Calculated properties

| Formula | Space group | Functional | Remark | Single-crystal elastic constant C33 [GPa] | Single-crystal elastic constant C44 [GPa] | Single-crystal elastic constant C66 [GPa] | lab value |
|---|---|---|---|---|---|---|---|
| Be3Al2Si6O18 | P6/mcc | rev-vdW-DF2 | - | 267 | 60.2 | 83.0 | C33 283.4 GPa (hexagonal, single crystal, 298 K), C44 65.8 GPa (beryl, single crystal, 298 K), C66 86.6 GPa (beryl, single crystal, bending and twisting rods) |
| cubic zirconium tungstate | P213 | PBE+D3 | D3 may have made this false | 140 | 25.8 | 25.8 | C44 26.2 GPa (alpha, cubic, single crystal, 300 K, pulse-echo ultrasound) |
| cubic boron phosphide | - | MS2 | - | 370 | 204 | 204 | C44 160 GPa (zincblende, 298 K, Brillouin scattering) |
| hexagonal Cs2W3O9(TeO3) | P63 | LAK | - | 56.1 | 20.1 | 40.8 | - |
| NaCrSi2O6 | C2/c | r2SCAN+D3 | - | 308 | 76.0 | 105 | - |
| Nb4AlC3 MAX phase | - | RPBE | - | 336 | 154 | 148 | - |
| rhombohedral Na2Mg(CO3)2 | R-3 | vdW-DF-cx | - | 95.1 | 22.4 | 63.6 | - |
| MAX-phase Ti2GeC | - | optB86b-vdW | - | 301 | 124 | 107 | - |